crystal; symmetry; system; theory; remark; result; expt.
B2 AlNi; -; +1.5% biaxial strain in the (111) plane; PET-MAD-S 1.6 (machine-learned potential); -; "strain energy 5.523 meV/atom; avg. in-plane stress (+ = tension) 4.913 GPa"; -
tetragonal TaVO4; I4_1md; -; HSE06; -; largest single-site spin moment (m_max) 1.855 Bohr magnetons; -
trigonal AlGaN2; P3m1; -; PBE; -; "D_calc 4.617 g/cc; mean nearest-neighbor separation 1.927 Å; a 3.175 Å; lattice constant c 15.42 Å; average Ga-site bond length (4 nearest neighbors) 1.957 Å"; -
rhombohedral MoNbTa2C3; R3m; at 10 GPa; PBEsol; -; "a 3.075 Å; lattice constant c 29.49 Å; D_calc 12.11 g/cc; mean nearest-neighbor separation 2.141 Å; average Mo-site bond length (3 nearest neighbors) 2.068 Å"; -
cubic Sc2CdO4; Fd-3m; -; SevenNet-0+D3(BJ) (machine-learned potential); -; "speed of sound (longitudinal, polycrystalline) 6.564 km/s; transverse sound velocity vt of the polycrystalline aggregate 3.228 km/s; θD from elastic constants 457.2 K"; -
body-centered cubic Rb; -; +1% uniaxial strain along [001]; r2SCAN+D3(BJ); -; volume per atom 92 Å3/atom; unstrained Rb (Im-3m): volume = 88.70 Å³/atom (90 K, diffraction)
PtPdNi2Si4; Pm; -0.75% uniaxial strain along [010]; PET-MAD-S 1.6 (machine-learned potential); -; volume per atom 13 Å3/atom; -
orthorhombic SnSi5; Cmc2_1; -; HSE06@PBE; -; calculated minimum direct band gap 0.852 eV; -
pyrite-type PtSb2; -; -; WC; -; calculated band gap 0.0 eV; band gap = 0.07 eV (295 K)
orthorhombic GeSi8C; Imm2; -; PET-OMAD-S (machine-learned potential); -; compression modulus 99 GPa; -
monoclinic ZnCd3Se4; Cm; +2% biaxial strain in the (010) plane; SevenNet-0 (machine-learned potential); -; volume per atom 29 Å3/atom; -
monoclinic InScO3; Cc; -; PBEsol; doubtful; mh* (harmonic average over directions) 2.265 m₀; -